DFT results

InAu3Sc4 (No. 166), +2% equibiaxial strain in (10-10), other strain components zero
functional: r2SCAN
average nearest-neighbor distance: 2.910 Å
shortest Sc–neighbor distance in the first coordination shell: 2.872 Å
maximum first-shell Sc–neighbour separation r_max: 3.682 Å

HfTaRh6 (P4/mmm)
functional: PBEsol
density of states within about 0.2 eV of the Fermi energy: 0.648 states/eV per atom
VRH shear modulus G: 150.3 GPa
VRH Young's modulus: 380.0 GPa
elastic constant C11: 494.1 GPa
elastic constant C12: 113.6 GPa
elastic constant C13: 197.7 GPa

Ba3OTe2 (No. 164)
functional: PBEsol
remark: without LO-TO splitting
highest phonon wavenumber at q = 0 (without LO–TO splitting): 237 cm⁻¹

ZnHg2Cd2S5 (No. 160), (0001) in-plane biaxial strain of -1.5%
functional: r²SCAN+D4
volume per atom: 23.7 Å^3/atom

SnTi2S5Se (No. 156)
functional: rVV10
bulk elastic modulus: 40 GPa

SnMo2TiS8 (No. 10)
functional: r²SCAN+D3(BJ)
volume per atom: 19.9 Å^3/atom

Al3B2As5 (No. 44), (100) in-plane biaxial strain of +3%
functional: HSE06
remark: without LO-TO splitting
highest phonon wavenumber at q = 0 (without LO–TO splitting): 585 cm⁻¹

ScCsGeBr6 (No. 149)
functional: HSE06
calculated E_gap: 3.91 eV

MgTe (No. 136), at 4 GPa
functional: PET-OMat-S (machine-learned potential)
remark: doubtful: the result may have an error that comes from the set-up or the analysis; without LO-TO splitting
highest phonon wavenumber at q = 0 (without LO–TO splitting): 206 cm⁻¹

Nb2Cu3Ag (P-6m2)
functional: HSE06
density of states within about 0.4 eV of the Fermi energy: 0.309 states/eV per atom
max. Γ phonon freq. (computed cell): 262.7 cm⁻¹
excess enthalpy over a mechanical mixture of P6/mmm NbCu2 and P6/mmm NbAg2: 32.44 meV atom⁻¹

Co3Mg2As (No. 166)
functional: r2SCAN
lowest q = 0 optical phonon frequency ν_opt (minus sign if imaginary): 151.8 cm⁻¹

Ru2SrAs2 (No. 139)
functional: PBEsol
density of states within about 0.2 eV of the Fermi energy: 0.341 states/eV per atom
directionally averaged bare plasma frequency: 3.461 eV
ħω_p,ab: 3.219 eV
intraband plasma frequency ωp (E ∥ c): 3.899 eV
directionally averaged resistivity–mean free path product: 21.91 10⁻¹⁶ Ω m²
basal-plane ρλ: 24.39 10⁻¹⁶ Ω m²

InRhIrTa (No. 119), lattice fixed to that of ZrIrRhIn
functional: PBEsol
ρλ product along [001]: 11.95 10⁻¹⁶ Ω m²

PtZnSb (No. 216)
functional: PET-MAD-S 1.6 (machine-learned potential)
VRH shear modulus G: 21.63 GPa
VRH Young's modulus: 60.53 GPa
elastic constant C11: 120.0 GPa
elastic constant C12: 90.64 GPa
elastic constant C44: 28.02 GPa
Poisson's ratio (Hill): 0.400

Bi2HgAgAs2 (No. 6)
functional: HSE06
calculated E_gap: 0.00 eV

PtRu2 (No. 155)
functional: optB88-vdW
density of states within about 0.2 eV of the Fermi energy: 1.207 states/eV per atom

PtZr (No. 51)
functional: HSE06
volume per atom: 18.0 Å^3/atom
expt.: PtZr (Pm-3m): volume 18.13 Å³/atom (diffraction)

Pd5Rh (No. 123), -3% equibiaxial strain in (100), other strain components zero
functional: HSE06
lowest q = 0 optical phonon frequency ν_opt (minus sign if imaginary): 73.45 cm⁻¹

MoPt3 (Pmmn), -1.6% biaxial strain in the (100) plane
functional: r2SCAN
remark: without LO-TO splitting
highest phonon wavenumber at q = 0 (without LO–TO splitting): 205 cm⁻¹

hexagonal WC (P-6m2), +1.6% uniaxial strain along [0001]
functional: optPBE-vdW
calculated E_gap: 0.00 eV
expt.: unstrained WC (P-6m2): band gap 0 eV (a metal, no gap)

ZnHfO3 (Amm2)
functional: HSE06
calculated E_gap: 4.05 eV

rutile SnO2, (100) in-plane biaxial strain of +3%
functional: PBEsol
calculated minimum vertical band gap: 0.605 eV
expt.: unstrained SnO2 (rutile, P42/mnm): band gap 3.7 eV (0 K)

LaAcK2Se4 (No. 10)
functional: PBEsol
remark: doubtful
electron effective mass: 0.60 m₀

LiNi2IO6 (R3)
functional: r²SCAN+rVV10
remark: doubtful
orientationally averaged effective hole mass (harmonic average): 3.154 m₀